| Compound | Space group | System | Method | Remark | Result | expt. |
|---|---|---|---|---|---|---|
| chalcopyrite CdGeAs2 | I-42d | - | DFT-r2SCAN | - | longitudinal velocity of sound 4.32 km s⁻¹; shear wave velocity 2.38 km s⁻¹; Debye temperature T_D 266 K | longitudinal speed of sound = 3.78 km/s, Debye temperature = 240.9 K (chalcopyrite, calorimetric, extrapolated to 0 K) |
| NaCl-type strontium selenide | - | - | DFT-PBEsol | - | ΔH_f -2.1 eV atom⁻¹ | formation enthalpy = -95 kcal/mol, or -2.06 eV/atom |
| B19 TiPt | - | - | revPBE | - | cell volume per atom 16 A^3/atom | TiPt (Pm-3m): volume = 16.26 Å³/atom (diffraction) |
| orthorhombic Ba3Tb2P4S16 | #60 | at the r²SCAN equilibrium geometry | DD-RSH-CAM | 4f levels left out | calculated bandgap 4.1 eV | - |
| orthorhombic BaAg2SnS4 | #23 | - | revPBE+D3 | - | cell volume per atom 24 A^3/atom | volume = 24.78 Å³/atom (diffraction) |
| cubic Sr(NO3)2 (strontium nitrate) | #205 | - | BLYP | - | single-crystal elastic constant C33 32.4 GPa; single-crystal elastic constant C44 10.5 GPa; single-crystal elastic constant C66 10.5 GPa | C44 = 15.9 GPa (293 K, ultrasonic) |
| orthorhombic CsOH (cesium hydroxide) | #36 | - | DFT (LDA) | - | lattice parameter along the a axis 4.216 Å; lattice parameter b 10.830 Å; lattice parameter c 4.256 Å | - |
| orthorhombic CsSmCdSe3 | #63 | - | BLYP | - | cell volume per atom 36 A^3/atom | volume = 31.66 Å³/atom (153 K, diffraction) |